Computed values

Crystal, Space group, System, Method, Remark, Result, measured
Ca1 Cd2 Cs2 Te4, C2/m, -, PET-OMat-S (machine-learned potential), -, lowest zone-center optical phonon frequency (negative if imaginary) 36.06 1/cm, -
Se2 Sn1 Te2 Zr1, P2/m, on the lattice of TiSnSe2Te2, optB88-vdW, -, density of states N(E) averaged over approximately EF ± 0.2 eV 0.497 states/eV per atom, -
Ti4V5, I4/mmm, -, r²SCAN, -, calculated band-gap energy 0.00 eV, -
N2 Ti1 V1, R3̄m, -, optPBE-vdW, -, formation energy per atom -1.50 eV/atom, -
V1 Zr8, I4/mmm, +3% biaxial strain in the (001) plane, GGA-PBEsol, -, density of states N(E) averaged over approximately EF ± 0.2 eV 1.369 states/eV per atom; ⟨σ∥⟩ (tension positive) 3.080 GPa, -
C₈H₆N₂O₂S₄, P1̄, at 1.5 GPa, rVV10, -, volume 11.3 Å^3/atom, "C8H6N2O2S4 (P-1) at ambient pressure: volume 12.81 Å³/atom (298 K, diffraction)"
As7 P1 S12, Pm, on the lattice of Sb7PS12, r²SCAN+D3(BJ), -, conduction-band effective mass 0.38 m_0, -
Cr1 Hf1 Na1 Te4, Cm, spins alternating (010) planes, r²SCAN, -, calculated density 5.772 g/cm^3; average nearest-neighbor distance 2.856 Å, -
Ag1 Au1 S2, C2/m, -, r²SCAN+D3(BJ), -, formation energy per atom -0.16 eV/atom, -
Nb3 Ta8, C2/m, at 1.5 GPa, GGA-PBEsol, -, density of states N(E) averaged over approximately EF ± 0.4 eV 1.323 states/eV per atom, -
Mg2 O6 Ti1 Zr1, R3, -2.4% biaxial strain in the (11-20) plane, r²SCAN, -, unit-cell parameter c 27.32 Å; calculated density 4.490 g/cm^3; average nearest-neighbor distance 1.950 Å; distance from oxygen to the closest atom in its first coordination shell 1.859 Å; longest O bond length in the first coordination shell 2.222 Å; out-of-plane strain ε⊥ for the (112̄0) orientation 1.797 %, -
vacancy-ordered double perovskite Cs2TeBr6, Fm-3m, -, r²SCAN+SOC, -, volume 37.7 Å^3/atom, volume 35.85 Å³/atom (diffraction)
full-Heusler Co₂FeAl, -, -, GGA-PBEsol, -, formation energy per atom -0.35 eV/atom, "Co2FeAl (alloy, Pm-3m): formation enthalpy -90 kJ/mol (298 K, high-temperature direct synthesis calorimetry)"
MgGeTeO6, P312, -, MN15, -, calculated band-gap energy 6.80 eV, -
Ti2TaNbCo2Al10, I4/mmm, -, GGA-PBEsol, -, density of states N(E) averaged over approximately EF ± 0.4 eV 0.777 states/eV per atom; Hill shear modulus 82.75 GPa; Hill Young's modulus EH 206.4 GPa; single-crystal elastic constant C11 304.2 GPa; single-crystal elastic constant C12 35.36 GPa; single-crystal elastic constant C13 79.13 GPa, -
CH₄N₂O, Pnma, at 6 GPa, HSE06+D3, doubtful: two programs disagree under rVV10, unit-cell parameter b 7.102 Å; volumetric change -19.55 %, -
Ge2 H4 O2 S1 Se1, Pc, -, r²SCAN+D3(BJ)-ATM, -, conduction-band effective mass 0.69 m_0, -
silicon dioxide, P6₃22, -, PET-OMat-S (machine-learned potential), -, volume 16.2 Å^3/atom, SiO2 (P3121): volume 12.58 Å³/atom (diffraction)
Cr5 Ta3, Cmmm, -, vdW-DF2, -, calculated band-gap energy 0.00 eV, -
W6IrRh, Pm-3, -, r²SCAN, -, density of states N(E) averaged over approximately EF ± 0.2 eV 0.946 states/eV per atom, -
N6 Zn1, C2, -2% biaxial strain in the (001) plane, mBJ, -, calculated band-gap energy 4.70 eV, -
SbCl5, P63/mmc, at 1.5 GPa, r²SCAN+D4, -, calculated minimum direct band gap 1.842 eV, -
molybdenum diselenide, C2/m, -, HISS, -, calculated band-gap energy 0.00 eV, "MoSe2 (layer-type, P63/mmc): band gap 1.1 eV"
double perovskite Ba2FeMoO6, Fm-3m, -2.4% biaxial strain in the (110) plane, rSCAN, -, density of states N(E) averaged over approximately EF ± 0.2 eV 0.172 states/eV per atom; near-EF spin polarization -100 %; largest local magnetic moment (spin contribution) 3.878 Bohr magnetons, "Ba2FeMoO6 (Fm-3m): ordered moment 4.1 μB (for Fe, give or take 0.1, at 10 K, by neutron diffraction, on a powder)"